DFT results

Task: estimate the PBEsol result for MgScCu2 in P63/mmc.
Answer: C33 161.4 GPa, C44 33.41 GPa, ν_VRH 0.323, longitudinal wave velocity of the polycrystalline aggregate 5.167 km/s, isotropic aggregate V_S 2.641 km/s and Debye characteristic temperature from elastic data 347.5 K

Q: What does LDA give for CsCl-type IrAl (remark: without LO-TO splitting)?
A: The highest-frequency Γ mode without LO–TO splitting is 295 cm⁻¹.

Task: estimate the PBEsol result for Sr2MgP2 in Cmc21.
Answer: enthalpy of formation -1.06 eV/atom

Task: estimate the SevenNet-0 (machine-learned potential) result for Ti3Zn2Al in P4/mmm.
Answer: C44 38.18 GPa and ν_VRH 0.401

Q: What does PBEsol give for Na2AcYTe2S2 in P2/m?
A: The bulk elastic modulus is 32 GPa.

Task: estimate the SevenNet-l3i5 (machine-learned potential) result for ordered Ti0.5Zr0.5In0.5Ga0.5 in P4mm (remark: doubtful: it relaxed to a cell whose proportions differ from the given one's by over 8%).
Answer: enthalpy of formation -0.38 eV/atom

Q: What does SevenNet-0+D3(BJ) (machine-learned potential) give for NaCdI3 in C2/m?
A: The shear modulus (VRH average) is 5.29 GPa, the aggregate Young's modulus Y (VRH) is 14.37 GPa, the ν_VRH is 0.357, the longitudinal wave velocity of the polycrystalline aggregate is 2.217 km/s, the isotropic aggregate V_S is 1.044 km/s and the Debye characteristic temperature from elastic data is 106.6 K.

Q: What does AM05 give for BeHg4S3Te2 in R3m?
A: The calculated band gap E_g is 0.00 eV.

Task: estimate the AK13 result for SnGe4O9 in C2.
Answer: harmonic average of the effective mass of holes over crystal directions 3.780 m0

Task: estimate the HSE06 result for Ag2SiSe3 in P21/c (uniaxially strained by -2.4% along [010]).
Answer: calculated band gap E_g 1.73 eV

Task: estimate the PBEsol result for Ti2ZnSn in I-4m2 (remark: doubtful).
Answer: e-ph resistivity at room temperature (I ∥ ab) 62.88 μΩ·cm, phonon contribution to the c-axis resistivity at room temperature 41.62 μΩ·cm, total EPC strength λ 0.262 and conduction-electron mean free path at room temperature 5.570 nm

Q: What does r²SCAN+D3(BJ) give for scandium digermanide (ScGe2) in Cmcm (-1% isotropic strain within the (001) plane)?
A: The average DOS within approximately ±0.2 eV of the Fermi level is 0.354 states/eV per atom, the strain-induced change in total energy is 1.942 meV/atom and the direction-averaged in-plane stress σ_ip (positive for tension) is -1.760 GPa.

Task: estimate the PBEsol result for CsAuC2 in P42/mmc (remark: without LO-TO splitting).
Answer: highest-frequency Γ mode without LO–TO splitting 1993 cm⁻¹
In the lab, CsAuC2 (P4/mmm) shows a highest zone-centre phonon of 1993 cm⁻¹ (powder, Raman).

Task: estimate the PET-OMAD-S (machine-learned potential) result for Sc4NiPt3Sb4 in P-43m.
Answer: shear modulus (VRH average) 56.34 GPa, aggregate Young's modulus Y (VRH) 145.2 GPa, maximum phonon frequency at Γ (simulation cell) 258.0 cm⁻¹, energy of mixing ΔE_mix (reference states: ScPtSb and ScNiSb, both in space group F-43m) 5.873 meV/atom, ν_VRH 0.289 and longitudinal wave velocity of the polycrystalline aggregate 4.615 km/s

Task: estimate the r²SCAN+rVV10 result for Hf2ZrN2 in R-3m.
Answer: enthalpy of formation -1.74 eV/atom

Task: estimate the PBEsol result for In2Al5As5Bi2 in R3m.
Answer: calculated band gap E_g 0.00 eV

Task: estimate the PBEsol result for IrPSe in P213.
Answer: C44 97.75 GPa, ν_VRH 0.245, longitudinal wave velocity of the polycrystalline aggregate 5.871 km/s, isotropic aggregate V_S 3.410 km/s and Debye characteristic temperature from elastic data 444.7 K

Task: estimate the PET-OMAD-S (machine-learned potential) result for Mg4ZnCd3Hg4 in P-43m.
Answer: lowest q = 0 optical phonon frequency ν_opt (minus sign if imaginary) 10.80 cm⁻¹

Q: What does PBE0-1/3 give for double perovskite Ba2HoSbO6 (remark: not the ground state; doubtful: the run may have ended in a false, metastable or unconverged electronic or spin state)?
A: The calculated band gap E_g is 6.08 eV.

Task: estimate the PET-OMAD-S (machine-learned potential) result for Ba2Bi2S5 in C2/m.
Answer: enthalpy of formation -1.14 eV/atom

Task: estimate the r²SCAN+rVV10 result for Tl2PdHgCl6 in C2/m (+4.5% shear strain between [001] and [010]).
Answer: calculated minimum vertical band gap 1.723 eV

Task: estimate the PBEsol result for Y4In3GaSe2 in Pm (+0.8% uniaxial strain along [010]) (remark: without LO-TO splitting).
Answer: highest-frequency Γ mode without LO–TO splitting 231 cm⁻¹

Q: What does PET-OMAD-S (machine-learned potential) give for MnNi in P-6m2 (remark: not the ground state)?
A: The V/N is 10.2 Å3/atom.
Experimentally, MnNi (P4/mmm) has a volume of 11.89 Å³/atom (diffraction).

Q: What does PBEsol give for HfAgIn in P63/mmc?
A: The electrical resistivity at 300 K is 33.7 μΩ·cm.

Task: estimate the PBEsol result for Ru2O5 in C2/m.
Answer: bulk elastic modulus 133 GPa

Q: What does HSE06 give for La5YAu4Cd2 in I4mm?
A: The enthalpy of formation is -0.66 eV/atom.

Q: What does PET-OMAD-S (machine-learned potential) give for Pt3Au2 in P-3m1 (+3% biaxial strain in the (11-20) plane)?
A: The V/N is 16.3 Å3/atom.

Q: What does HISS give for Ca3Cd in Pm-3m (remark: without LO-TO splitting)?
A: The highest-frequency Γ mode without LO–TO splitting is 205 cm⁻¹.

Task: estimate the r2SCAN result for TiRhAs in P-62m.
Answer: enthalpy of formation -0.92 eV/atom

Task: estimate the PET-OMat-S (machine-learned potential) result for hexagonal Sc3In.
Answer: enthalpy of formation -0.30 eV/atom

Task: estimate the PET-MAD-S 1.6 (machine-learned potential) result for ordered BeZn2STe0.5Se1.5 in C2.
Answer: isotropic aggregate V_S 2.814 km/s and Debye characteristic temperature from elastic data 340.1 K

Q: What does HSE06 give for K2AsOF5 in I4mm?
A: The V/N is 16.1 Å3/atom.